- Co₅Ag₂Cu [P3m1], (0001) in-plane biaxial strain of -0.75%: DFT (PBEsol) strain component in the direction normal to (0001) 0.526 %
- Mg₂SSe [P3m1], under 4 GPa pressure: BLYP volume 24.2 Å³ per atom
- 2H-GaS: PBE+D3(BJ) calculated smallest direct gap 1.638 eV [observed: smallest direct gap = 2.92 eV (modulated reflectance at room temperature)]
- GaAlO₃ [Cm]: DFT (PBEsol) hole effective mass (harmonic mean over directions) 3.810 m0
- CaF2-type NiSi₂, under 4.5 GPa pressure: PET-MAD-S 1.6 (machine-learned potential) softest optical mode frequency at q = 0 (negative if unstable) 340.5 cm^-1
- Ga₄N [P-43m]: DFT-LDA volume 15.4 Å³ per atom
- LiGaS₂ [P3m1]: MACE-MPA-0 (machine-learned potential) softest optical mode frequency at q = 0 (negative if unstable) 82.17 cm^-1
- WMoO₆ [Cmmm]: DFT (r2SCAN) volume 15.0 Å³ per atom
- BaSc₂ZrO₆ [P4/mmm]: DFT (PBEsol) conduction-band effective mass 0.75 m0
- Hg₃Sb₂P₄ [P-43m]: DFT (PBEsol) volume 26.1 Å³ per atom
- MgCdSe₂ [P3m1], fixed MgCdS₂ cell: PBE0@PBE calculated E_gap 3.40 eV
- Tl₄O₃, two-dimensional (2D) nanosheet, biaxially strained in plane by +2%: PET-MAD-S 1.6 (machine-learned potential) energy relative to the unstrained structure 2.362 meV atom⁻¹, mean normal membrane stress (tension positive) 0.916 N/m
- Co₂RhPt [P3m1]: MACE-MPA-0 (machine-learned potential) C44 61.78 GPa, Poisson's ratio (Hill) 0.324, polycrystalline longitudinal elastic wave velocity v_l 5.126 km/s, polycrystalline shear wave velocity 2.615 km/s, Debye temperature (elastic) 368.2 K
- Ba₂SrTi₃O₉ [P3m1], (001) in-plane biaxial strain of +1.5%: DFT (PBE) (remark: doubtful: the cells may differ in a second way, such as a distortion that only some of them made, so their differences needn't come from the stated change) calculated E_gap 2.52 eV
- Mg₂₃Eu₆Si [Fm-3m]: PBE+U ΔE_f -0.09 eV atom⁻¹
- ilmenite-type MnSnO₃ [R-3]: DFT (PBE) max. atomic spin moment m_s 4.520 Bohr magnetons
- pyrite-type PdS₂ [Pa-3]: DFT (r2SCAN) electronic DOS in a window of about ±0.4 eV centered on the Fermi energy 0.549 states/eV per atom
- WMo₃Te₈ [Imm2], (010) in-plane biaxial strain of -1%: rev-vdW-DF2 volume 25.0 Å³ per atom
- Hg₂SSe [P3m1]: MACE-MPA-0 (machine-learned potential) softest optical mode frequency at q = 0 (negative if unstable) 23.59 cm^-1
- cubic K₂SnBr₆ [Fm-3m], (001) in-plane biaxial strain of +1.5%: hybrid DFT (HSE06) calculated smallest direct gap 2.136 eV
- GaP [Pa-3], on the lattice of GaAs: DFT (PBEsol) softest optical mode frequency at q = 0 (negative if unstable) 79.35 cm^-1
- GeBiSbS₄, two-dimensional (2D) nanosheet, biaxially strained in plane by +0.5%: DFT (PBEsol) (remark: doubtful) E_vac − E_CBM 5.16 eV
- In₃Al₅P₈ [Cm]: GFN1-xTB (tight binding) softest optical mode frequency at q = 0 (negative if unstable) 43.37 cm^-1
- BaAg2O2 [I41/amd]: PW91 volume 19.4 Å³ per atom
- NiCO3 [R-3c], spins ferromagnetic: DFT (r2SCAN) magnetization M 0.40 μ_B/atom
- CsPbBr₂I [Pmmm]: HSE06@PBE calculated E_gap 3.13 eV
- SrFI [P4/nmm]: B3LYP calculated smallest direct gap 5.943 eV
- Sn7Si5 [P3m1], -2% biaxial strain in the (0001) plane: GFN1-xTB (tight binding) volume 27.9 Å³ per atom
- stannite Cu2MnSnS4 [I-42m], +3% biaxial strain in the (110) plane, other dimensions held: DFT (PBEsol) magnetization M 0.61 μ_B/atom [observed: unstrained Cu2MnSnS4 (I-42m): saturation moment per atom = 0.5875 μB (in a saturating field, 1.4 K, vibrating-sample magnetometry)]
- Ti3VWC5 [R3m], +4.5% shear strain between [0001] and [1-100]: DFT (PBE) electronic DOS in a window of about ±0.2 eV centered on the Fermi energy 0.400 states/eV per atom, energy relative to the unstrained structure 13.23 meV atom⁻¹, shearing stress 9.442 GPa
- ZrTi₂NbN₄ [Cmmm]: TPSS electronic DOS in a window of about ±0.2 eV centered on the Fermi energy 0.411 states/eV per atom
- YSc₇N₈ [P2/m], (001) in-plane biaxial strain of -3%: DFT (PBEsol) calculated E_gap 0.00 eV